Calculated properties

crystal; symmetry; case; method; remark; computed band-gap energy [eV]; measured
chalcopyrite CuBSe2; -; at p = 12 GPa; hybrid DFT (HSE06); -; 2.10; -
V7Pd9; I4/mmm, tetragonal; -; hybrid DFT (HSE06); -; 0.00; -
zirconium trisulphide; Cmcm, orthorhombic; +0.5% uniaxial deformation along [001]; MN12-SX; -; 2.05; unstrained ZrS3 (ZrSe3 type, P21/m): optical gap 2.2 eV (optical absorption)
Ca2IrNi3P4; P-4m2, tetragonal; at p = 16 GPa; HISS+SOC; -; 0.00; -
Ga4B3As7; R3m, rhombohedral; -; hybrid DFT (HSE06); -; 1.05; -
InGaMgO4; R3m, rhombohedral; biaxial ε∥ = +1.6%, (0001) plane; DFT (LDA); -; 2.12; -
Yb4P2O; I4/mmm, tetragonal; -; PBE0; 4f levels left out; 2.33; -
Hf2VIn; P4/mmm, tetragonal; biaxial ε∥ = -0.5%, (001) plane; optB88-vdW; -; 0.00; -
Sn2Ge3C; Cm, monoclinic; -; AM05; -; 0.00; -
LiNbIrAl; P-42m; +1.6% biaxial strain in the (100) plane; hybrid DFT (HSE06); -; 0.00; -
Cs3LuF6; Fm-3m, cubic; in the unit cell of Cs3ScF6; WC; -; 5.09; -
Zn2CuGaSe4; Amm2, orthorhombic; -; DFT (r2SCAN); -; 0.00; -
YNi4B; P6/mmm, hexagonal; at p = 2.5 GPa; r²SCAN+rVV10; -; 0.00; YNi4B (P6/mmm) at ambient pressure: band gap 0 eV (a metal, no gap)
wolframite-type MnMoO4; P2/c; -; hybrid DFT (HSE06); not the ground state; 1.68; -
Ag5Zn3; Cmmm, orthorhombic; -; DFT (r2SCAN); -; 0.00; -
tantalum digermanide; Pnma, orthorhombic; +1% uniaxial deformation along [100]; DFT-PBEsol; -; 0.00; unstrained TaGe2 (C40, P6222): band gap 0 eV (a metal, no gap)
Hf2Cu2GeSiAs2; P-4m2; -; DFT-PBEsol; -; 0.00; -
In2Al2NAs3; Pmm2, orthorhombic; -; DFT (r2SCAN); -; 0.00; -
La2Ru2CPb2; C2/m; at 2 GPa; DFT-PBEsol; -; 0.00; -
VRu3; P63/mmc, hexagonal; strained +3.6% in shear between [0001] and [11-20]; hybrid DFT (HSE06); -; 0.00; -
Ca2RuTaO6; C2/m; -; DFT (r2SCAN); -; 0.00; -
GaAl6Sb4As3; R3m, rhombohedral; +3% biaxial strain parallel to (0001), zero out-of-plane strain; hybrid DFT (HSE06); -; 0.78; -
Nb5CN4; R-3m; at 15 GPa; hybrid DFT (HSE06); -; 0.00; -
Pb3Cd2Se5; R-3m, rhombohedral; in the unit cell of Pb3Cd2S5; hybrid DFT (HSE06); -; 0.74; -